Q: What does PBE give for 4H-Ge?
A: The cell volume per atom is 24.1 Å³/atom.
When Ge (Fd-3m) is measured, the volume is 22.63 Å³/atom (298 K, diffraction).

Q: What does PBE give for wurtzite AlP in P63mc?
A: The cell volume per atom is 20.9 Å³/atom.

Task: estimate the PBE result for CsGeI$_3$ in P4/mbm, no. 127.
Answer: cell volume per atom 43.3 Å³/atom
Measurements on CsGeI3 (R3m) find a volume of 42.79 Å³/atom (293 K, diffraction).

Q: What does PET-OMAD-S (machine-learned potential) give for ordered Ta$_{0.5}$Nb$_{0.5}$P in Pc, no. 7?
A: The cell volume per atom is 15.5 Å³/atom.

Q: What does r2SCAN give for ordered CdS$_{0.5}$Se$_{0.5}$ in Pmn2$_1$, no. 31?
A: The cell volume per atom is 27.1 Å³/atom.

Q: What does PBEsol give for orthorhombic BaH$_2$?
A: The cell volume per atom is 17.8 Å³/atom.
When it is measured, the volume is 18.54 Å³/atom (diffraction).

Q: What does PBEsol give for TaYO$_4$ in C2/m, no. 12?
A: The cell volume per atom is 15.1 Å³/atom.
In the lab, TaYO4 (P2/c) shows a volume of 12.21 Å³/atom (diffraction).

Task: estimate the PBEsol result for RuCePO in P4/nmm, no. 129.
Answer: cell volume per atom 15.5 Å³/atom